First-principles data

We ran DFT-PBEsol on a nanosheet of SnGe3S5Se3 (remark: doubtful: the gap is so narrow that the bands may be crossed or inverted) and found that its calculated band-gap energy is 0.10 eV.

When VNbO4 (F222) is calculated with SevenNet-l3i5 (machine-learned potential), the V/N is 12.9 Å³ per atom.

We ran DFT-PBE on LiNiZn2 (Fm-3m) and found that its DOS near E_F (about ±0.4 eV) is 0.375 states/eV per atom.

We ran DFT-r2SCAN on a neutral germanium vacancy defect (next to 1 Mo, 5 Si and 4 W) in WMoGe2Si2 (P4mm) (24-atom host supercell) and found that its mean outward NN displacement Δr around the defect is -0.052 Å and its max. displacement of host atoms is 0.221 Å.

We ran DFT (LDA) on hcp elemental ruthenium and found that its cell parameter a is 2.679 Å, its lattice parameter c is 4.222 Å, its mass density is 12.79 g/cm³, its average nearest-neighbor distance ⟨d_NN⟩ is 2.617 Å and its separation of the closest pair of atoms is 2.617 Å. As measured, it has a = 2.704, c = 4.281 Å (hcp) and a density of 12.45 g/cm³ (hexagonal).

We ran vdW-DF-cx on B substituting for C (next to 3 Si and 1 Sn) in GeSiCSn (Pm) (8.33% B) and found that its DOS near E_F (about ±0.4 eV) is 0.081 states/eV per atom.

When the (11-20) surface of AgCuAl (R3m) (7.2 Å film) is calculated with DFT-PBE, the calculated band-gap energy is 0.00 eV.

When a (001)-oriented surface of titanium monoboride (Pnma) (6.8-Å-thick slab) is calculated with revPBE (remark: doubtful: it includes the strain energy of another functional's geometry), the surface energy γ is 3.14 J/m².

We ran DFT-r2SCAN on Sc2InGaO6 (R3) and found that its mass density is 5.380 g/cm³, its average nearest-neighbor distance ⟨d_NN⟩ is 2.021 Å, its cell parameter a is 5.287 Å, its lattice parameter c is 14.17 Å, its average distance from In to its 6 nearest neighbors is 2.193 Å and its average distance from Ga to its 6 nearest neighbors is 2.024 Å.

When dititanium nitride (Fddd) is calculated with GFN1-xTB (tight binding), the V/N is 12.2 Å³ per atom. Experiment gives Ti2N (I41/amd) a volume of 12.58 Å³/atom (diffraction).

We ran DFT-PBEsol on a substitutional cadmium impurity at the gallium site (site 4 of 4) in a sheet of ordered GaSe0.75S0.25 (1 of 16 replaced) (remark: doubtful) and found that its VBM depth below vacuum is 5.65 eV.

When a nanosheet of cadmium dichloride (R-3m) (1 layer thick) is calculated with DFT (LDA), the cleavage energy E_cl is 0.14 J/m².